DFT results

AgCuHgSiS4 in #82
functional: DFT (r2SCAN)
cell volume per atom: 20.7 Å³/atom

V2Mn4Al3 in #139
functional: DFT (r2SCAN)
cell volume per atom: 13.8 Å³/atom

Y17Bi6GaO36 in P1
functional: r2SCANh
cell volume per atom: 15.2 Å³/atom

Cu8Ge3 in P21/m
functional: r2SCAN+rVV10
cell volume per atom: 12.4 Å³/atom

Rh8Zn5B4 in Cmmm
functional: DFT (r2SCAN)
cell volume per atom: 11.9 Å³/atom

Th2S3-type Ti2O3 in Pnma
functional: r2SCAN+rVV10
cell volume per atom: 8.9 Å³/atom
experiment: Ti2O3 (R-3c): volume 10.44 Å³/atom (diffraction)

Cu2MgGeTe4 in #121
functional: r2SCAN+rVV10
cell volume per atom: 28.0 Å³/atom

ordered Hg0.25Zn0.75Se in #121
functional: r2SCAN+rVV10
cell volume per atom: 23.9 Å³/atom

Li3Nd2(BO3)3 in P21/c
functional: DFT (r2SCAN)
cell volume per atom: 10.3 Å³/atom
experiment: volume 10.29 Å³/atom (diffraction)

BaAgSeF in #129
functional: DFT (r2SCAN)
cell volume per atom: 22.5 Å³/atom

La15InMo8O48 in #8
functional: hybrid DFT (HSE06)
cell volume per atom: 16.1 Å³/atom

TbOs2Si2 in #139
functional: DFT (r2SCAN)
cell volume per atom: 16.7 Å³/atom
experiment: volume 16.62 Å³/atom (diffraction)